Computed values

Q: What does G0W0+BSE give for Zr2SiGeO8 (space group I-4m2) (+2% biaxial strain in the (110) plane, other dimensions held)?
A: The lowest direct exciton binding energy is 0.762 eV, the lowest dipole-allowed exciton energy is 6.395 eV and the index of refraction at 589 nm (excitons included) is 2.046.

Task: estimate the r2SCAN+rVV10 result for ordered TiS0.5Se1.5 (space group #164).
Answer: volume 21.4 Å3/atom

Task: estimate the PET-OMat-S (machine-learned potential) result for hexagonal YSi2 (remark: without LO-TO splitting).
Answer: ω_max(Γ) 374 cm⁻¹

Q: What does PET-OMAD-S (machine-learned potential) give for AgCu (space group R-3m)?
A: The frequency of the lowest Γ-point optical mode (negative values denote imaginary frequencies) is 104.6 cm⁻¹.

Task: estimate the WC result for AgAuIn2S4 (space group #82).
Answer: heat of formation -0.36 eV atom⁻¹

Task: estimate the SevenNet-0 (machine-learned potential) result for HfRhNiSn (space group #216) (remark: without LO-TO splitting).
Answer: ω_max(Γ) 147 cm⁻¹

Task: estimate the hybrid DFT (HSE06) result for BaCu2GeS3Se (space group P1) (+2% biaxial strain in the (100) plane, other dimensions held).
Answer: theoretical E_gap 2.03 eV

Experimentally, unstrained FeB (Pnma) has a volume of 8.23 Å³/atom (300 K, diffraction).
Q: What does DFT (PBEsol) give for FeB (space group #187) (+0.75% biaxial strain in the (11-20) plane)?
A: The volume is 8.0 Å3/atom.

Q: What does DFT (PBEsol) give for Pt5InP (space group P4/mmm)?
A: The frequency of the lowest Γ-point optical mode (negative values denote imaginary frequencies) is 59.75 cm⁻¹.

Task: estimate the r2SCAN+SOC result for Ti3WCu2 (space group P4/mmm).
Answer: theoretical E_gap 0.00 eV

Q: What does r2SCAN0 give for SiGeO4 (space group Cc) (-0.8% biaxial strain in the (001) plane)?
A: The theoretical E_gap is 7.84 eV.

Task: estimate the DFT (PBEsol) result for Nb2VMn3 (space group #123) (+1% biaxial strain in the (110) plane).
Answer: volume 13.2 Å3/atom

Task: estimate the SevenNet-l3i5 (machine-learned potential) result for Sc2OSeF2 (space group #166).
Answer: volume 13.7 Å3/atom

Q: What does PET-OMat-S+D3(BJ) (machine-learned potential) give for CdCu2GeTeSe3 (space group #8)?
A: The shear modulus (VRH average) is 19.90 GPa, the Hill-averaged Young's modulus is 53.72 GPa, the ν_VRH is 0.350, the longitudinal sound velocity v_l (polycrystalline) is 3.846 km s⁻¹, the transverse elastic wave velocity in the polycrystal is 1.848 km s⁻¹ and the elastic Debye temperature θ_D is 214.1 K.

Task: estimate the HSE06+D3(BJ) result for In3Ga3SSe5 (space group #8).
Answer: CBM effective mass 0.15 mₑ

Task: estimate the DFT (PBEsol) result for Hg2SnGeAs4 (space group #121).
Answer: electronic density of states near the Fermi level (within about 0.4 eV) 0.198 states/eV per atom, shear modulus (VRH average) 21.56 GPa, Hill-averaged Young's modulus 57.52 GPa, c11 76.06 GPa, c12 47.34 GPa and c13 48.44 GPa